First-principles data

According to MACE-MPA-0 (machine-learned potential), NbFe2Al in Fm-3m (on the lattice of VFe2Al) has a Hill shear modulus of 166.2 GPa, an aggregate Young's modulus Y (VRH) of 433.2 GPa, a C11 of 565.7 GPa, a C12 of 267.4 GPa, a C44 of 178.7 GPa and a Hill-averaged Poisson ratio of 0.303.

According to PBEsol, Cr1 O1 Pd1 Se1 in Pm (+1.5% uniaxial strain parallel to [100]) has a DOS within ~0.4 eV of E_F of 0.589 states/eV per atom and a maximum atom-resolved spin moment of 2.661 Bohr magnetons.

At the r2SCAN level, Ti2Ni2GeSi in Pmn21 (remark: doubtful: it includes the strain energy of another functional's geometry) shows an E_form of -0.8 eV atom⁻¹.

According to LDA, W5S6Se4 in Cm (-2.4% biaxial strain in the (001) plane) has a calculated minimum direct energy gap of 1.325 eV.

At the PBEsol+D3(BJ) level, Ge2 N2 O1 in Imm2 (+3% [010] uniaxial strain, lateral dimensions fixed) shows an orientationally averaged effective hole mass (harmonic average) of 1.436 m_e, an elastic strain energy of 5.312 meV atom⁻¹ and a uniaxial stress σ (positive in tension) of 4.408 GPa.

At the PBE level, the indium copper oxide In3Cu5O4 in C2/m (remark: doubtful: the average over energy may be far from the value at the Fermi level itself, and can even change the other way) shows a DOS within ~0.4 eV of E_F of 0.175 states/eV per atom.

At the HSE06+D3(BJ)-ATM level, marcasite-type RuAs2 in Pnnm shows a calculated E_gap of 1.0 eV. In experiments on it, the band gap is 0.69 eV (powder, temperature-dependent resistivity).

According to MACE-MPA-0 (machine-learned potential), ordered Ga0.8Al0.2N in I-4 has a K_0 of 157 GPa.

At the GFN1-xTB (tight binding) level, ordered AlAs0.875Sb0.125 in Pm (under biaxial strain of +2% in the (001) plane) shows an elastic strain energy of 4.870 meV atom⁻¹ and an average in-plane stress (tensile positive) of 1.691 GPa.

At the r2SCAN+rVV10 level, Ir3Cu5 in Cmm2 shows a DOS within ~0.2 eV of E_F of 0.661 states/eV per atom.

At the PBE+U level, the cesium iron fluoride CsFe3F10 in Pma2 shows a lattice parameter a of 7.863 Å, a cell length b of 6.788 Å and a c-axis lattice parameter of 7.356 Å.

At the PET-OMat-S (machine-learned potential) level, the W-Al compound W2Al in P4_2/mnm shows a V/N of 15 Å3/atom.

At the PBEsol level, wurtzite AlN (-1.5% uniaxial strain parallel to [11-20]) shows an elastic strain energy of 2.487 meV atom⁻¹ and a uniaxial stress σ (positive in tension) of -4.808 GPa.

According to PET-MAD-S 1.6 (machine-learned potential), the Lu-Ag-Tl compound Lu2AgTl in Fm-3m has a minimum optical phonon frequency ω_min at the Γ point (imaginary modes negative) of 73.43 cm⁻¹.

At the LDA level, ordered Hf0.5Zr0.25Ti0.25Se2 in P-42m shows an E_form of -1.0 eV atom⁻¹.

At the LDA level, vacancy-ordered double perovskite Cs2TeCl6 in Fm-3m shows a CBM effective mass of 0.62 m_e.

According to PET-OMat-S (machine-learned potential), the cobalt zinc oxide CoZnO2 in P3m1 (under biaxial strain of -2% in the (0001) plane) (remark: not the ground state) has an elastic strain energy of 6.348 meV atom⁻¹ and an average in-plane stress (tensile positive) of -3.914 GPa.

At the HSE06@PBE level, the gallium aluminum phosphide Ga2AlP3 in P3m1 shows a calculated E_gap of 2.3 eV.

At the TPSS level, Re1 S2 Se2 W1 in P3m1 (remark: doubtful: it includes the strain energy of another functional's geometry) shows an E_form of -0.4 eV atom⁻¹.

At the PET-OMat-S (machine-learned potential) level, the Ru-Co-Ni compound Ru3Co2Ni in P-3m1 shows a Hill shear modulus of 43.24 GPa, an aggregate Young's modulus Y (VRH) of 122.2 GPa, a C11 of 362.8 GPa, a C12 of 222.2 GPa, a C13 of 124.8 GPa and a C33 of 428.5 GPa.

According to LDA, ordered CuSe0.5Te0.5 in P-6m2 (+0.8% uniaxial strain parallel to [0001]) has a calculated E_gap of 0.0 eV.

According to PBEsol, cubic LaCoO3 in Pm-3m (at 5 GPa) (remark: doubtful) has a maximum atom-resolved spin moment of 1.346 Bohr magnetons.

At the HSE06@PBE level, La1 Na1 Se1 Te1 in R3m shows a calculated minimum direct energy gap of 3.163 eV.

According to PET-OMAD-S+D3(BJ) (machine-learned potential), InAlN2 in Cm (+3.6% uniaxial strain along [010], other dimensions held) has an elastic strain energy of 13.36 meV atom⁻¹ and a uniaxial stress σ (positive in tension) of 9.193 GPa.